{"compound": "zircon-type scandium(III) phosphate (1 1 0) surface", "space_group": "I41/amd, #141", "system": "7.1 Å film", "method": "PBE", "electron affinity [eV]": 3.77}
{"compound": "AlCuNCl (11-20) surface", "space_group": "P3m1, #156", "system": "4.9 Å film", "method": "PBE+D3", "electron affinity [eV]": 3.90}
{"compound": "epsilon-indium(II) selenide", "space_group": "P-6m2, #187", "system": "two-dimensional structure, 3 layers", "experimental value": "InSe (layered, R3m): electron affinity 4.45 eV (few layers)", "method": "PBEsol+D3(BJ)", "electron affinity [eV]": 4.62}
{"compound": "cubic dipotassium hexabromoplatinate (1 1 1) surface", "space_group": "Fm-3m, #225", "system": "6.1 Å film", "method": "PBE", "electron affinity [eV]": 4.71}
{"compound": "β-Zr2N2S (11-20) surface", "system": "3.6 Å film", "method": "LDA", "electron affinity [eV]": 4.64}
{"compound": "AlScN2 (0 1 0) surface", "space_group": "Pna21, #33", "system": "13.7 Å film", "method": "r2SCAN+rVV10", "electron affinity [eV]": 1.81}
{"compound": "3R-MoTe2", "space_group": "R3m", "system": "sheet, 2 layers", "experimental value": "MoTe2 (P63/mmc): electron affinity 4.14 eV (film, 5.6 nm, UPS valence edge combined with the Tauc gap)", "method": "rVV10", "remark": "doubtful", "electron affinity [eV]": 4.07}
{"compound": "BiScSSeTe", "system": "neutral selenium-on-sulfur antisite defect (SeS) (next to 2 Bi and 4 Sc) in a sheet, 20-atom cell", "method": "PBEsol", "remark": "doubtful", "electron affinity [eV]": 4.93}